Computed values

* RhAgCaH₆ (F4̄3m, no. 216), -0.75% uniaxial strain along [001]: GLLB-SC computed minimum direct band gap 5.012 eV
* titanium nitride bromide (R3̄m, no. 166), -3% uniaxial strain along [11-20]: vdW-DF-cx average volume per atom 15.8 A^3/atom; vs expt.: unstrained TiNBr (Pmmn): volume 18.26 Å³/atom (diffraction)
* NbMoCo2 (Cmmm): HSE06 (remark: doubtful: it includes the strain energy of another functional's geometry) enthalpy of formation 0.38 eV per atom
* Zn₂AuY₃ (P3̄m1, no. 164): HSE12s average DOS within approximately ±0.2 eV of the Fermi level 0.631 states/eV per atom
* ordered Ba₂Si₀.₇₅Ge₀.₂₅O₄ (Pm, no. 6): r²SCAN+rVV10 (remark: doubtful) orientationally averaged effective hole mass (harmonic average) 2.910 m_e
* Sr6SnPbNF (F-43m): B3LYP computed minimum direct band gap 0.806 eV
* ordered Mg₀.₇₅Zn₀.₂₅O (R3̄m, no. 166), +1.6% uniaxial strain along [1-100]: PBEsol total energy per atom referenced to zero strain 1.906 meV per atom, applied uniaxial stress (σ > 0 for tension) 4.241 GPa
* AuNaTe (F4̄3m, no. 216): SCAN0 computed band-gap energy 0.51 eV
* ScCaCsF₆ (P6̄, no. 174): LDA (remark: without LO-TO splitting) highest Γ-point phonon frequency 457 cm^-1
* Au₂NbTaLa (I4̄m2, no. 119): r2SCAN (remark: doubtful) density 12.24 g/cm^3
* Ni₇Ge (Fm3̄m, no. 225): HSE06 computed band-gap energy 0.00 eV
* Pb4Ge3Sn (P3m1): r2SCAN (remark: without LO-TO splitting) highest Γ-point phonon frequency 206 cm^-1
* ZnHf₅ (P6̄2m, no. 189): r2SCAN enthalpy of formation 0.01 eV per atom
* ordered Al₀.₈₇₅In₀.₁₂₅ (Fm3̄m, no. 225): r2SCAN density 3.690 g/cm^3, average distance from each atom to its closest neighbor 2.891 angstrom, unit cell dimension a 8.177 angstrom, ⟨dNN⟩ (Al site, 12-fold coordination) 2.891 angstrom
* 6H-SiC (P63mc), +3% biaxial strain in the (11-20) plane, other dimensions held: HSE06 computed band-gap energy 2.68 eV; vs expt.: unstrained SiC (6H, P63mc): band gap 3.0 eV (298 K)
* AuPt₂ (I4/mmm, no. 139): LDA average DOS within approximately ±0.2 eV of the Fermi level 1.233 states/eV per atom, average Fermi velocity 3.651 10⁵ m/s
* PtFeF₆ (R3̄, no. 148): PBEsol net spin moment 0.50 μB per atom
* Zr₂N₂Te (P6₃/mmc, no. 194): HSE06 single-crystal elastic constant C33 239.9 GPa, single-crystal elastic constant C44 77.28 GPa, Poisson's ratio (Hill) 0.292, longitudinal wave velocity of the polycrystalline aggregate 5.940 km/s, vt (polycrystal) 3.220 km/s, Debye temperature ΘD from the average sound velocity 420.2 K
* hexagonal digallium trisulfide, +2% biaxial strain in the (0001) plane: MGGAC computed minimum direct band gap 2.955 eV; vs expt.: unstrained Ga2S3 (Cc): band gap 2.8 eV
* BiSb₃Se₂Te₄ (Pm, no. 6): r²SCAN+D3(BJ) computed band-gap energy 0.29 eV
* AgBi2AsS2 (I-4m2), at 1 GPa: PBEsol (remark: without LO-TO splitting) highest Γ-point phonon frequency 253 cm^-1
* ZnPb₂Cd₂Se₅ (R3m, no. 160): LDA me* 0.50 m_e
* ZnSrLiF₆ (P312, no. 149), +1.5% biaxial strain in the (0001) plane: MACE-MPA-0 (machine-learned potential) total energy per atom referenced to zero strain 1.503 meV per atom, average in-plane stress (tensile positive) 1.120 GPa
* In₃BN₃P (P3m1, no. 156): optB88-vdW computed band-gap energy 0.00 eV
* HgMgLiSb (F4̄3m, no. 216): r²SCAN+D3(BJ) computed band-gap energy 0.38 eV
* Sr2PdGa3 (P-6m2): MS-PBEl average volume per atom 25.8 A^3/atom
* PbMn₃ (Fm3̄m, no. 225), on the lattice of Mn3Ge: HSE06 (remark: doubtful; without LO-TO splitting) highest Γ-point phonon frequency 207 cm^-1
* SrBe₂As₂ (P3̄m1, no. 164): PBEsol (remark: doubtful) relative permittivity εr (electronic contribution, averaged over directions) 10.78, directionally averaged long-wavelength refractive index 3.283
* Cs2SnHgBr6 (R-3): r2SCAN enthalpy of formation -1.38 eV per atom
* VW (Pm-3m): PBEsol+SOC average DOS within approximately ±0.2 eV of the Fermi level 0.785 states/eV per atom, average Fermi velocity 5.789 10⁵ m/s
* ordered MgSe₀.₅Te₀.₅ (R3m, no. 160): rMS-RPBEl average volume per atom 31.0 A^3/atom
* ordered Sr₀.₅Ca₀.₅Bi₂O₄ (Cm, no. 8), +2.4% biaxial strain in the (100) plane: HISS computed minimum direct band gap 4.320 eV